LDA predicts that YPb2 in Cmcm (+1.5% biaxial strain in the (100) plane) (remark: without LO-TO splitting) has an ω_max(Γ) of 157 1/cm.

HSE06 gives BaZnGa2Al in I-4m2 (+2% uniaxial strain along [001], other dimensions held) (remark: without LO-TO splitting) an ω_max(Γ) of 242 1/cm.

GGA-PBEsol predicts that ordered ZnS₀.₈Te₀.₂ in No. 156 (remark: doubtful: the gap is so narrow that the bands may be crossed or inverted) has a calculated band-gap energy of 0.14 eV.

GGA-PBEsol gives hafnium orthosilicate in No. 119 an average volume per atom of 11.3 Å³/atom. Measurements on HfSiO4 (I41/amd) find a volume of 10.73 Å³/atom (diffraction).

HSE06 predicts that Cu₂PtMn in No. 139 has an electronic DOS in a window of about ±0.2 eV centered on the Fermi energy of 0.269 states/eV per atom, an electron spin polarization in an energy window around EF of -24.64 % and a maximum atom-resolved spin moment of 4.370 Bohr magnetons.

LDA predicts that PoGa2Te4 in I4/m has a formation enthalpy of -0.24 eV atom⁻¹.

PET-OMAD-S (machine-learned potential) predicts that ordered In₀.₅Ga₀.₅AlO₃ in No. 148 (+0.5% [0001] uniaxial strain) has an average κL at room temperature of 8.489 W m-1 K-1, an in-plane (⊥ c) lattice thermal conductivity at room temperature of 9.276 W m-1 K-1, a lattice thermal conductivity in the c direction at room temperature of 6.914 W m-1 K-1 and an orientation-averaged phonon thermal conductivity at room temperature for isotopically pure material of 8.511 W m-1 K-1.

GGA-PBEsol gives RuTi₅ in No. 65 (+2% [100] uniaxial strain) an electronic DOS in a window of about ±0.2 eV centered on the Fermi energy of 1.281 states/eV per atom, an E_strained − E_unstrained of 3.448 meV per atom and a uniaxial stress (tension positive) of 3.470 GPa.

LDA predicts that PdPtCuTa in No. 119 has an average volume per atom of 14.2 Å³/atom.

GGA-PBEsol predicts that AgP2 in P21/c has a formation enthalpy of -0.04 eV atom⁻¹. Measurements on it find a formation enthalpy of -44.8 kJ/mol (298 K, relative to white phosphorus).

r²SCAN+D3(BJ) predicts that Zr₃SnSSe₇ in No. 156 (remark: doubtful: two programs disagree under rVV10) has a directionally averaged hole effective mass (harmonic mean) of 0.313 m0.

r²SCAN predicts that AuPtLaZn in No. 160 (using the MgLaPtAu cell parameters) has an electronic DOS in a window of about ±0.2 eV centered on the Fermi energy of 0.453 states/eV per atom, an average vF of 6.109 10⁵ m/s, a direction-averaged Drude plasma frequency of 4.850 eV, a free-carrier plasma energy in the ab plane of 5.384 eV, a c-axis Drude plasma frequency of 3.550 eV and a direction-averaged ρλ of 15.00 10⁻¹⁶ Ω m².